DFT results

Formula  Space group  Case  Theory  Remark  Result  experiment
Be₂AsP₇  P1, triclinic  -  DFT (PBEsol)  doubtful: the gap is so narrow that the bands may be inverted  conduction-band effective mass 0.59 mₑ  -
GaAl₂Sb₃  P3m1, trigonal  at 6 GPa  DFT-LDA  -  V/N 25.8 A^3/atom  -
CsK₄CuO₂Se  P4/mmm, tetragonal  -1.5% uniaxial strain along [001]  r2SCAN meta-GGA  without LO-TO splitting  top zone-centre optical mode 651 cm-1  -
VCu₃  Pm3̄m, cubic  -  rVV10  -  heat of formation 0.24 eV per atom  -
BaMgSbH  P3m1, trigonal  -  r2SCAN meta-GGA  -  a 4.760 angstrom; length of lattice vector c 5.261 angstrom; crystallographic density Dx 4.575 g/cm³; average nearest-neighbor distance 2.347 angstrom; mean nearest-neighbour (NN) distance of antimony for a coordination number of 3 2.798 angstrom  -
Sc2GeTe4  C2/m  -  MACE-MPA-0 (machine-learned potential)  -  heat of formation -0.91 eV per atom  -
Cd3MgS4  Amm2  -  r2SCAN meta-GGA  -  V/N 24.7 A^3/atom  -
CrPt₂Ni  P4/mmm, tetragonal  -  r2SCAN+rVV10  -  magnetization M 0.95 Bohr magnetons per atom  -
NbRu₂  I4/mmm, tetragonal  on the lattice of MoRu2  DFT (PBEsol)  -  in-plane ρλ product 5.991 10⁻¹⁶ Ω m²; ρλ product along [001] 10.76 10⁻¹⁶ Ω m²  -
SnCd₃SSe₃  R3m, rhombohedral  at 0.5 GPa  DFT (PBEsol)  -  DOS within ~0.2 eV of EF 0.132 states/eV per atom  -
Rh  P6₃/mmc, hexagonal  -2% biaxial strain in the (0001) plane  DFT-LDA  -  V/N 12.9 A^3/atom  unstrained Rh (Fm-3m): volume 13.75 Å³/atom (diffraction)
MgAgZn  Imma, orthorhombic  -  r2SCAN meta-GGA  -  DOS within ~0.2 eV of EF 0.248 states/eV per atom; polarization-averaged intraband plasma energy 6.516 eV; direction-averaged ρλ 13.15 10⁻¹⁶ Ω m²  -
Mg₅PdSn  P4/mmm, tetragonal  -  r2SCAN+SOC  -  V/N 21.1 A^3/atom  -
RbKLiAs  P2₁/m, monoclinic  -  HSE06 hybrid DFT  -  V/N 32.2 A^3/atom  -
SnSi₃Ge₆  Cm, monoclinic  at 2 GPa  HSE06 hybrid DFT  -  V/N 22.5 A^3/atom  -
ZrPdCu  I4mm  -  PET-MAD-S 1.6 (machine-learned potential)  -  c44 41.27 GPa; Poisson's ratio (Hill) 0.360  -
Sr₂Co₂OSe₂F₂  I4/mmm, tetragonal  at 12 GPa  PBEsol+DMFT  -  maximum long-time d-shell magnetic moment in the paramagnetic phase 0.662 Bohr magnetons; max. instantaneous d moment 1.482 Bohr magnetons  -
CsKWO2F4  Cm  +1.5% biaxial strain in the (001) plane  rev-vdW-DF2  -  V/N 18.0 A^3/atom  -
SrCd₂Ag₃  P6/mmm, hexagonal  -  r2SCAN meta-GGA  -  phonon-induced electrical resistivity parallel to the basal plane at 300 K 14.81 μΩ·cm; phonon-limited electrical resistivity ρc at 300 K 6.624 μΩ·cm; dimensionless electron–phonon coupling λel-ph 0.342; electron mean free path at 300 K 13.27 nm  -
Rb₃SeF  Pm3̄m, cubic  -  DFT (PBEsol)  -  heat of formation -1.68 eV per atom  -
TiVW2  F-43m  -  r2SCAN meta-GGA  -  DOS within ~0.2 eV of EF 1.273 states/eV per atom; avg. Fermi velocity vF 4.516 10⁵ m/s; polarization-averaged intraband plasma energy 7.315 eV; direction-averaged ρλ 4.867 10⁻¹⁶ Ω m²  -
In  I4/mmm, tetragonal  -0.8% uniaxial strain along [110]  vdW-DF2  -  DOS within ~0.2 eV of EF 0.662 states/eV per atom; avg. Fermi velocity vF 10.64 10⁵ m/s; polarization-averaged intraband plasma energy 7.938 eV; direction-averaged ρλ 9.172 10⁻¹⁶ Ω m²  unstrained In (I4/mmm): plasma energy 10.9 eV (unrestricted Drude plus two-Lorentz fit)
Rh₂ZnGe  P4/mmm, tetragonal  -  BEEF-vdW  -  V/N 14.2 A^3/atom  -
TiIrCoIn  F4̄3m, cubic  on the lattice of ScIrCoIn  DFT (PBEsol)  -  lowest Γ-point phonon frequency excluding acoustic modes (imaginary reported as negative) 142.2 cm-1  -